First-principles data

Q: What does r2SCANh give for LiLuO2 (P3m1)?
A: The calculated smallest direct gap is 5.66 eV and the mass density is 7.17 g/cm³.

Task: estimate the r2SCAN+rVV10 result for Rb2Tl2Al3F13 (C2/m).
Answer: formation energy from the elements -3.37 eV/atom

Q: What does r2SCAN give for Fe4OsRh3 (Im-3m)?
A: The mass density is 11.15 g/cm³, the atomisation energy per atom is 5.49 eV/atom and the D(E_F) is 0.522 per eV per atom.

Task: estimate the r2SCAN+rVV10 result for Sn2P2S6 (tin hexathiohypodiphosphate) (Pc).
Answer: atomic volume 25.0 Å³ per atom
Experimentally, it has a volume of 22.86 Å³/atom (diffraction).

Task: estimate the r2SCAN+U result for NiBO3 (R-3).
Answer: calculated smallest direct gap 0.70 eV

Task: estimate the PBE result for TmOBr (P4/nmm).
Answer: formation energy from the elements -2.94 eV/atom

Task: estimate the r2SCAN+U result for Co6OF11 (Amm2).
Answer: calculated bandgap energy 1.56 eV

Q: What does r2SCAN+rVV10 give for BaAl4 (I4/mmm)?
A: The net spin moment is 0.00 μB per atom.

Q: What does r2SCAN give for K4Au2O (I4/mmm)?
A: The mass density is 4.21 g/cm³ and the atomisation energy per atom is 2.53 eV/atom.

Q: What does PBE give for Ti2VAl (Fm-3m)?
A: The mass density is 4.54 g/cm³, the energy relative to the most stable decomposition products is 71 meV/atom, the atomisation energy per atom is 5.01 eV/atom and the D(E_F) is 1.08 per eV per atom.

Q: What does r2SCAN+rVV10 give for KNiBr3 (I4/mcm)?
A: The calculated smallest direct gap is 1.58 eV.

Q: What does r2SCAN give for TaMnPt2Sn2 (P-4m2)?
A: The formation energy from the elements is -0.56 eV/atom.

Task: estimate the r2SCAN result for Mn2FePd5As (I-4m2).
Answer: formation energy from the elements -0.33 eV/atom

Q: What does optB86b-vdW give for SnBrCl (P6_3mc)?
A: The net spin moment is 0.00 μB per atom.

Task: estimate the r2SCAN+U result for CsGaO2 (Fmm2).
Answer: calculated bandgap energy 3.23 eV

Task: estimate the r2SCAN result for AgCrTiS4 (Imma).
Answer: mass density 4.14 g/cm³, energy relative to the most stable decomposition products 4 meV/atom and atomisation energy per atom 4.33 eV/atom